Simulation summary

ordered ZnS₀.₅Te₀.₅ in P3m1, #156 | PET-MAD-S 1.6 (machine-learned potential) | volume per atom 24 Å3/atom
La2 Mg2 Pd1 in I4/mmm, #139, (001) in-plane biaxial strain of -1.5% | r2SCAN | volume per atom 27 Å3/atom
ordered PbGe₀.₂₅Sn₀.₇₅ in P2, #3 | BEEF-vdW | density of states within about 0.2 eV of the Fermi energy 0.256 states/eV per atom
Au1 Ca2 N1 in R-3m, #166 | r2SCAN | volume per atom 20 Å3/atom; vs measured: Au1 Ca2 N1 (Cmcm): volume 19.89 Å³/atom (diffraction)
Al7PAs5Sb in R3m | r2SCANh+SOC | calculated minimum direct band gap 1.491 eV
ScGeO in P4/nmm | optB86b-vdW (remark: doubtful) | density of states within about 0.2 eV of the Fermi energy 0.383 states/eV per atom
silver aluminum disulfide (AgAlS₂) in Pna2₁, #33, under 2 GPa | r2SCAN | static dielectric constant 7
BiGaO3 in R-3 | LDA | modulus of rigidity (Hill average) 32.91 GPa | Hill Young's modulus EH 81.79 GPa | single-crystal elastic constant C11 197.1 GPa | single-crystal elastic constant C12 81.71 GPa | single-crystal elastic constant C13 36.49 GPa | single-crystal elastic constant C33 26.02 GPa